DFT results

| compound | space group | case | method | result | measured |
|---|---|---|---|---|---|
| PdScSi | Pnma | tin substitutional on silicon, site fraction 1/8 | HSE06 | substitution energy 0.64 eV | - |
| TiNi | I4/mmm | - | PBEsol | volume 13.1 Å³ per atom | TiNi (P21/m): volume 13.70 Å³/atom (diffraction) |
| Ni₄LaGe₂(101) | I4/mcm | 10.5-Å-thick slab | r2SCAN | surface energy 1.47 J/m² | - |
| β-MgMoO4 | C2/m | Ag substituting for Mg (site 1 of 2), 1 in 4 | HSE06 | computed widest gap near the Fermi level 2.475 eV; computed gap between filled and empty levels 1.771 eV; net spin moment of the cell 1 μB; largest spin moment on one atom 0.556 μB | MgMoO4 (C2/m): optical gap 4.97 eV (the energy at which the edge's Urbach tails converge, from 100 to 500 K, by optical absorption, on a single crystal) |